First-principles data

compound & symmetry & measured & functional & result \\
\hline
FeAl2 & Cmcm, #63 & - & r2SCAN & EFG Vzz (Fe) 3.63 ×10²¹ V/m²; asymmetry parameter of the electric field gradient at Fe 0.59 \\
Ga2S3 & Cm, #8 & Ga2S3 (Cc): density = 3.7 g/cm³, bulk modulus = 49 GPa (powder, high-pressure X-ray diffraction data of Lai et al.) & r2SCAN+rVV10 & shear modulus G 18.6 GPa; modulus of elasticity in tension 46.1 GPa; Poisson ratio (ν) 0.24; density 3.34 g/cm^3; bulk modulus under hydrostatic loading 25.9 GPa; universal anisotropy 2.0 \\
Na6CdGe2 & C2/m, #12 & - & r2SCAN & Bader volume averaged over Na sites 12.2 Å³; Bader volume averaged over Cd sites 40.3 Å³; Bader volume averaged over Ge sites 60.5 Å³ \\
CaTi4N6 & Cmcm & - & r2SCAN & me*[100] 0.64 m₀; effective mass of electrons along the crystallographic b axis 1.4 m₀; conduction-band effective mass along c 2.0 m₀ \\
Zr2Rh4Pd2B & I4/mmm, #139 & - & r2SCAN & EFG Vzz (Zr) -1.03 ×10²¹ V/m²; asymmetry parameter of the electric field gradient at Zr 0.00; Zr quadrupolar coupling magnitude 4.40 MHz; max. NQR freq. (Zr) 1.32 MHz; EFG Vzz (Rh) -4.21 ×10²¹ V/m²; asymmetry parameter of the electric field gradient at Rh 0.28 \\
Sr2RhPdSn4 & Amm2 & - & r2SCAN & 4d-projected electron count per Rh site in the occupied bands 8.6; occupied Rh 4d band center relative to the Fermi level -2.31 eV; 4d-projected electron count per Pd site in the occupied bands 9.4; occupied Pd 4d band center relative to the Fermi level -3.47 eV; 5s-projected electron count per Sn site in the occupied bands 1.5; occupied Sn 5s band center relative to the Fermi level -7.37 eV \\
Hf3PdAl3 & Cmcm & - & r2SCAN & colour parameter L* 75; colour parameter a* 3; b* (CIELAB color) 3; C* value in CIELAB color space 4 \\
Sr2Ag3Sn & Cm, #8 & - & r2SCAN & ωp 2.62 eV; Fermi velocity vF (rms) 3.84 ×10⁵ m/s; bulk resistivity × electron mean free path 31.8 ×10⁻¹⁶ Ω m²; smallest principal plasma frequency 1.89 eV; largest principal plasma frequency 3.07 eV; figure of merit ρλ along the optimal transport axis 25.6 ×10⁻¹⁶ Ω m² \\